Compound  Space group  System  Functional  Result  expt.
hexagonal Nb₃AlC₂  P6₃/mmc  spin-orbit: if heavy  r2SCAN meta-GGA  ρ_ph(300 K) along the best-conducting direction (r2SCAN, SOC-corrected where applicable) 50.24 micro-ohm cm; resistivity anisotropy ρ_max/ρ_min (r2SCAN, with any spin-orbit correction) 1.66; phonon-limited resistivity at 77 K from the Ziman formula (r2SCAN, including any spin-orbit correction) 5.16 micro-ohm cm; relative increase in electron-phonon resistivity with temperature at 300 K in r²SCAN (spin-orbit correction included, if any) 0.455 % per K; Drude relaxation time at 300 K (r2SCAN, with any spin-orbit correction) 15.0 fs; ω_p (r2SCAN + SOC correction, if any) 2.37 eV  -
scheelite-type KTcO₄  I4₁/a  -  HSE06 hybrid DFT  V/N 17.7 A^3/atom  volume = 16.99 Å³/atom (diffraction)
double perovskite La₂MgZrO₆  -  -  r2SCAN+rVV10  ΔH_f -3.66 eV per atom  -
cubic HfV₂O₇  Pa3̄  -  r2SCAN meta-GGA  position of the strongest Raman peak above 50 cm⁻¹ 818 1/cm; differential Raman cross-section per unit volume of the most intense peak above 50 cm⁻¹ 693.9 10⁻⁹ per cm and steradian; total Raman dS/dΩ (non-LO modes with ω > 50 cm⁻¹) 1557.5 10⁻⁹ per cm and steradian; fraction of the total integrated Raman intensity in the strongest peak 45 %; highest zone-centre vibrational wavenumber excluding the longitudinal-optical (LO) shift 1055 1/cm  -